Calculations on Y2Sb (space group P4/nmm, No. 129) with hybrid DFT (HSE06) (remark: without LO-TO splitting) yield a highest-frequency Γ mode without LO–TO splitting of 195 1/cm.
With PET-OMat-S (machine-learned potential), we obtain for LaCo2SiGe (space group I4mm) an elastic stiffness coefficient c44 of 85.80 GPa, a Voigt-Reuss-Hill Poisson ratio ν_VRH of 0.257, a longitudinal wave speed cL in a polycrystal of 5.173 km/s, a transverse sound velocity vt of the polycrystalline aggregate of 2.958 km/s and a Debye temperature derived from elastic moduli of 382.8 K.
Calculations on ErAuCu4 (space group F-43m, No. 216) with PBEsol+SOC yield a calculated VBM–CBM gap of 0.00 eV.
With DFT (r2SCAN), we obtain for Sr2ZnO2Br2 (space group C2/m, No. 12) an average distance between Sr and its 3 nearest neighbours of 2.440 Å.
Calculations on Cd3ZnSe3Te (space group Cm) (-1.5% uniaxial strain along [100]) with hybrid DFT (HSE06) yield a longest Te–neighbour distance in the first coordination sphere of 2.800 Å and an avg. transverse strain εT of 0.506 %.
Calculations on Mg2NbPb (space group C2/m) with r2SCAN+SOC yield a cell volume per atom of 20.3 Å³ per atom.
Calculations on YAu2Al2 (space group I4/mmm, No. 139) with DFT-PBEsol yield a bulk modulus B of 112 GPa.
Calculations on NbZrCN (space group Pmm2) with DFT (r2SCAN) yield a density of states N(E) averaged over approximately EF ± 0.2 eV of 0.221 states/eV per atom.
With r2SCAN+D4, we obtain for CuBSSe (space group I212121, No. 24) (remark: doubtful) an electron band mass of 0.43 m₀.
With hybrid DFT (HSE06), we obtain for CoAl4 (space group R-3m, No. 166) (remark: doubtful: the run may have ended in a false, metastable or unconverged electronic or spin state) a net spin moment of 0.29 Bohr magnetons per atom.
With PET-OMAD-S (machine-learned potential), we obtain for SnSi4C3Ge2 (space group Cm, No. 8) (remark: without LO-TO splitting) a highest-frequency Γ mode without LO–TO splitting of 787 1/cm.
Calculations on ordered Cd0.6Zn0.4Se0.4Te0.6 (space group Imm2, No. 44) (+1% biaxial strain in the (010) plane) with DFT-PBEsol yield a cell volume per atom of 29.4 Å³ per atom.
Calculations on V5Cr (space group Cmmm) with DFT-PBEsol yield a cell volume per atom of 12.6 Å³ per atom.
Calculations on CrSbF6 (space group R-3, No. 148) (+1.5% shear strain between [1-100] and [0001]) with PET-OMat-S (machine-learned potential) yield an E_strained − E_unstrained of 0.188 meV atom⁻¹ and a shear component of the stress tensor of 0.332 GPa.
Calculations on MgSnO3 (space group Imma, No. 74) with DFT (LDA) (remark: doubtful: it includes the strain energy of another functional's geometry) yield a ΔEf of -2.32 eV atom⁻¹.
With MACE-MPA-0 (machine-learned potential), we obtain for CaIn2B2O7 (space group R32, No. 155) (at 2 GPa) a cell volume per atom of 16.1 Å³ per atom.
With SevenNet-l3i5 (machine-learned potential), we obtain for Sc4PdHg (space group P4/mmm, No. 123) an elastic stiffness coefficient c44 of 20.61 GPa, a Voigt-Reuss-Hill Poisson ratio ν_VRH of 0.384, a longitudinal wave speed cL in a polycrystal of 3.685 km/s, a transverse sound velocity vt of the polycrystalline aggregate of 1.598 km/s and a Debye temperature derived from elastic moduli of 193.8 K.
With DFT-PBEsol, we obtain for MoSi (space group P4/nmm, No. 129) a bulk modulus B of 235 GPa.
With PET-OMat-S (machine-learned potential), we obtain for LaPtNi (space group Imma, No. 74) a Hill-averaged shear modulus GH of 38.15 GPa, an E_VRH of 103.2 GPa, a Voigt-Reuss-Hill Poisson ratio ν_VRH of 0.352, a longitudinal wave speed cL in a polycrystal of 3.771 km/s, a transverse sound velocity vt of the polycrystalline aggregate of 1.803 km/s and a Debye temperature derived from elastic moduli of 228.2 K.
Calculations on BeZnSi2Sb4 (space group I-4) with DFT-PBEsol yield a direction-averaged hole mass mh (harmonic mean) of 0.144 m₀, a Hill-averaged shear modulus GH of 36.43 GPa, an E_VRH of 90.75 GPa, an elastic stiffness coefficient c11 of 93.81 GPa and an elastic stiffness coefficient c12 of 42.38 GPa.
Calculations on Hf2TaNb3N6 (space group R32) with hybrid DFT (HSE06) (remark: doubtful: it includes the strain energy of another functional's geometry) yield a ΔEf of -1.37 eV atom⁻¹.
With BEEF-vdW, we obtain for NaScCu2Cl6 (space group R-3, No. 148) a ΔEf of -1.51 eV atom⁻¹.
With HSE06+D3(BJ), we obtain for ordered AlSe0.5S0.5 (space group Cm, No. 8) an electron band mass of 0.46 m₀.
With DFT (r2SCAN), we obtain for Ag2CuGeS4 (space group I-4, No. 82) a cell volume per atom of 20.7 Å³ per atom.
With DFT (r2SCAN), we obtain for HfAg2 (space group P4/nmm, No. 129) a cell volume per atom of 18.9 Å³ per atom.
With PET-OMAD-S+D3(BJ) (machine-learned potential), we obtain for BiTe2 (space group C2/m) (remark: without LO-TO splitting) a highest-frequency Γ mode without LO–TO splitting of 171 1/cm.
Calculations on Cd2HgO3 (space group R-3m, No. 166) with SevenNet-0 (machine-learned potential) yield a bulk modulus B of 96 GPa.
With DFT (r2SCAN), we obtain for Ag5In (space group P-62m, No. 189) a cell volume per atom of 17.9 Å³ per atom.
With DFT-PBEsol, we obtain for LaNi2P2 (space group I4/mmm, No. 139) a calculated density of 7.084 g/cm^3, an average nearest-neighbor distance of 2.440 Å, a lattice parameter a of 3.962 Å, a unit cell dimension c of 9.502 Å and a mean bond length between the La site and its 16 nearest neighbours of 3.079 Å. In the lab, LaNi2P2 (I4/mmm) shows a = 4.007, c = 9.632 Å (diffraction).
Calculations on Al4PN3 (space group P-43m, No. 215) with DFT-PBEsol yield a longitudinal wave speed cL in a polycrystal of 9.423 km/s, a transverse sound velocity vt of the polycrystalline aggregate of 5.247 km/s and a Debye temperature derived from elastic moduli of 747.1 K.
Calculations on Ni2CuAl (space group I4/mmm, No. 139) with DFT (LDA) (remark: doubtful: it includes the strain energy of another functional's geometry) yield a ΔEf of -0.43 eV atom⁻¹. In experiments on Ni2CuAl (alloy, Pm-3m), the formation enthalpy is -155.6 kJ/mol (high-temperature direct reaction calorimetry).
With MS1, we obtain for MoMnFeAl (space group P4mm, No. 99) (+3.6% biaxial strain in the (100) plane) a cell volume per atom of 13.2 Å³ per atom.